With PBEsol, we obtain for Al2PSb (space group Pmm2) a formation energy from the elements of -0.29 eV atom⁻¹. When MgGeN2 (Pna21) is measured, the band gap is 4.28 eV (film, optical transmittance). With HSE03, we obtain for the (100) surface of orthorhombic MgGeN2 (space group Pna21) (8.3 Å film) a calculated minimum direct band gap of 2.329 eV. Calculations on Ga2In3AlAs6 (space group P1) with PET-OMat-S (machine-learned potential) yield a Voigt–Reuss–Hill shear modulus of 29.69 GPa, a VRH-averaged elastic modulus E of 75.17 GPa, a highest zone-center phonon frequency of the computed cell of 323.9 cm⁻¹, a mixing energy relative to In2GaAs3 and Al2GaAs3 in the Imm2 structure of 4.812 meV/atom, a Poisson's ratio (Voigt–Reuss–Hill average) of 0.266 and a Vickers hardness predicted by an empirical model of 4.482 GPa. With r2SCAN, we obtain for an Al_{Sn} center (12-fold site) in Sn13Rh4Ca3 (space group Pm-3n) (sublattice concentration 1/26) a substitution energy of 0.32 eV. With HSEsol, we obtain for 2H-MoS2 (remark: doubtful: the step to a band edge, which was taken from another method's bands, may not hold here) a calculated width of the largest electronic gap close to E_F of 1.306 eV and a calculated highest occupied to lowest unoccupied eigenvalue gap of 1.306 eV. Calculations on LuYMg (space group C2) with r2SCAN+rVV10 (remark: doubtful: it includes the strain energy of another functional's geometry) yield a mixing energy relative to MgY2 and MgLu2 in the R32 structure of 12.36 meV/atom. With PBEsol, we obtain for CaCu5-type Ni5La a D(E) averaged from about 0.4 eV below to about 0.4 eV above E_F of 1.153 states/eV per atom, a spin polarization near E_F of -30.00 % and a largest on-site spin moment of 0.334 μB. Calculations on a sheet of MgGeBr6 (space group R3) (2 layers) with r2SCAN yield an electron affinity χ of 5.63 eV. Calculations on the (11-20) facet of GaTlPAs (space group P3m1) (10.2 Å slab) with LDA yield an electron affinity χ of 4.41 eV. With r2SCAN+rVV10, we obtain for SiS2 (space group P2_1/c) an electron band mass of 0.56 m₀. Calculations on the (11-20) facet of BiSnCuAu (space group P3m1) (8.9 Å slab) with PBE yield a workfunction of 4.37 eV. In the lab, ZnO (Fm-3m) shows a = 4.275 Å (rocksalt, powder, 298 K, quenched to 1 bar, X-ray diffraction). Calculations on rock-salt ZnO (space group Fm-3m) with r2SCAN yield a unit-cell parameter a of 4.277 Å.